Simulation summary

Formula & Symmetry & Case & Theory & Result & measured \\
\hline
hexagonal GaNiTi & P-62m, no. 189 & - & r²SCAN & unit-cell parameter a 6.737 Å; c lattice constant 3.118 Å; ρ 7.164 g/cm3; mean nearest-neighbour distance 2.485 Å; average distance between Ga and its 4 nearest neighbours 2.442 Å & a = 6.798, c = 3.167 Å (diffraction) \\
tetragonal GeMn$_{2}$Pt & P4/mmm, no. 123 & -1.2% uniaxial strain along [100] & WC & net magnetic moment μ 1.56 μ_B/atom & - \\
orthorhombic CPb$_{5}$Si$_{2}$ & Cmm2, no. 35 & - & GGA-PBEsol & density of states N(E) averaged over approximately E$_{F}$ ± 0.2 eV 0.466 states/eV per atom & - \\
rhombohedral MgPb$_{3}$S$_{2}$Se$_{2}$ & R3m, no. 160 & - & PET-OMat-S (machine-learned potential) & E$_{f}$ -0.71 eV atom⁻¹ & - \\